BaNiGe (Pnma): theory against experiment

Volume: calculated: a learned potential, on a structure that the potential relaxed and DFT didn't, by a learned potential, on a structure that it relaxed and DFT didn't 24.69 Å³/atom | measured: 25.03 Å³/atom (293 K, diffraction)